{"formula": "orthorhombic B3 C1 Nb2 Zr2", "sg": "Cmmm, No. 65", "xc": "DFT (r2SCAN)", "ΔHf [eV atom⁻¹]": -0.69}
{"formula": "monoclinic Ga1 In3 S4 Te2", "sg": "Cm, No. 8", "xc": "DFT (LDA)", "remark": "doubtful: it includes the strain energy of another functional's geometry", "ΔHf [eV atom⁻¹]": -0.51}
{"formula": "monoclinic C1 O1 Zr4", "sg": "P2/m, No. 10", "xc": "DFT (r2SCAN)", "ΔHf [eV atom⁻¹]": -1.34}
{"formula": "orthorhombic Al3 As2 Ga1 N2", "sg": "Amm2, No. 38", "xc": "r2SCAN+rVV10", "remark": "doubtful: it includes the strain energy of another functional's geometry", "ΔHf [eV atom⁻¹]": -0.63}
{"formula": "trigonal Cs1 F6 Hg1 Na1", "sg": "P3m1, No. 156", "xc": "PET-MAD-S 1.6 (machine-learned potential)", "ΔHf [eV atom⁻¹]": -1.90}
{"formula": "Ti3SeO5", "sg": "P31m", "xc": "RPA@r2SCAN", "ΔHf [eV atom⁻¹]": -2.69}
{"formula": "orthorhombic Mo4 N5 Ta1", "sg": "Amm2, No. 38", "xc": "MACE-MPA-0 (machine-learned potential)", "ΔHf [eV atom⁻¹]": -0.50}
{"formula": "monoclinic Br2 Hf1 N2 Ti1", "sg": "P2/m, No. 10", "xc": "r2SCAN+D3(BJ)", "ΔHf [eV atom⁻¹]": -1.83}
{"formula": "hexagonal C2 Ga1 Ta3", "sg": "P6_3/mmc, No. 194", "xc": "SOGGA11", "ΔHf [eV atom⁻¹]": -0.77}
{"formula": "FeAsO4", "sg": "I41md", "experimental value": "FeAsO4 (P21/c): formation enthalpy = -899 kJ/mol (298.15 K, calorimetry)", "xc": "hybrid DFT (HSE06)", "remark": "doubtful: the run may have ended in a false, metastable or unconverged electronic or spin state", "ΔHf [eV atom⁻¹]": -1.28}
{"formula": "trigonal Mg1 Pt2 Si2 Sr1", "sg": "P-3m1, No. 164", "xc": "PET-OMAD-S (machine-learned potential)", "ΔHf [eV atom⁻¹]": -0.86}
{"formula": "Hf2ZrTa3Mn6", "sg": "Cmmm", "xc": "optB88-vdW", "remark": "doubtful: it includes the strain energy of another functional's geometry", "ΔHf [eV atom⁻¹]": -0.22}
{"formula": "orthorhombic Cu1 Ga1 Pd1 Ru1", "sg": "Pmmm, No. 47", "xc": "DFT (r2SCAN)", "ΔHf [eV atom⁻¹]": -0.22}
{"formula": "tetragonal Br4 Cu1 In1", "sg": "I-4, No. 82", "xc": "DFT (r2SCAN)", "ΔHf [eV atom⁻¹]": -0.90}
{"formula": "tetragonal O1 Pt1 Ti2 Zr1", "sg": "I4/mcm, No. 140", "xc": "hybrid DFT (HSE06)", "remark": "doubtful: it includes the strain energy of another functional's geometry", "ΔHf [eV atom⁻¹]": -1.62}
{"formula": "tetragonal La2 Rh1 Se1", "sg": "P4/mmm, No. 123", "xc": "r2SCAN+SOC", "ΔHf [eV atom⁻¹]": -1.43}
{"formula": "LiBa4CuC2O10", "sg": "I-42m", "xc": "r2SCAN+D3(BJ)", "remark": "doubtful: it includes the strain energy of another functional's geometry", "ΔHf [eV atom⁻¹]": -2.37}
{"formula": "KCsO", "sg": "P4/nmm", "xc": "DFT-PBEsol", "ΔHf [eV atom⁻¹]": -0.91}
{"formula": "rhombohedral Mg2 Pt1 Zn3", "sg": "R-3m, No. 166", "xc": "r2SCAN+SOC", "ΔHf [eV atom⁻¹]": -0.47}
{"formula": "orthorhombic Ba1 Hf2 O6 Pb1", "sg": "Imm2, No. 44", "xc": "DFT (r2SCAN)", "ΔHf [eV atom⁻¹]": -3.20}
{"formula": "hexagonal Ge2Bi2Te5", "sg": "P-3m1", "experimental value": "formation enthalpy = -210 kJ/mol (powder, 298 K, EMF of concentration cells)", "xc": "rVV10", "ΔHf [eV atom⁻¹]": -0.17}
{"formula": "trigonal Be3 S5 Se1 Zn3", "sg": "P3m1, No. 156", "xc": "DFT (r2SCAN)", "ΔHf [eV atom⁻¹]": -1.01}
{"formula": "cubic La1 P4 Sn3", "sg": "Pm-3m, No. 221", "xc": "DFT (LDA)", "ΔHf [eV atom⁻¹]": -0.32}
{"formula": "monoclinic Al1 As1 Ga2 N2", "sg": "Cm, No. 8", "xc": "DFT-PBEsol", "ΔHf [eV atom⁻¹]": -0.49}
{"formula": "CsNaS", "sg": "R-3m", "xc": "DFT (r2SCAN)", "ΔHf [eV atom⁻¹]": -1.17}
{"formula": "Ti2NiAg", "sg": "P4/mmm", "xc": "DFT (r2SCAN)", "ΔHf [eV atom⁻¹]": -0.10}
{"formula": "tetragonal Al1 Cu1 Nb1 Rh1", "sg": "P4mm, No. 99", "xc": "DFT (r2SCAN)", "ΔHf [eV atom⁻¹]": -0.49}
{"formula": "tetragonal Ag1 Cu1 O4 S1", "sg": "I-4, No. 82", "xc": "DFT-PBEsol", "ΔHf [eV atom⁻¹]": -0.89}
{"formula": "orthorhombic S1 Te3 Zn4", "sg": "Amm2, No. 38", "xc": "r2SCAN+D3(BJ)", "ΔHf [eV atom⁻¹]": -0.60}
{"formula": "tetragonal Hf5 Sn2 Ti1", "sg": "I4/mmm, No. 139", "xc": "RPA@r2SCAN", "ΔHf [eV atom⁻¹]": -0.27}
{"formula": "cubic K6 O1 Te2", "sg": "Fm-3m, No. 225", "xc": "DFT (r2SCAN)", "ΔHf [eV atom⁻¹]": -1.20}
{"formula": "trigonal C4 Hf1 Mo1 Si2", "sg": "P3m1, No. 156", "xc": "PET-OMat-S (machine-learned potential)", "ΔHf [eV atom⁻¹]": 0.06}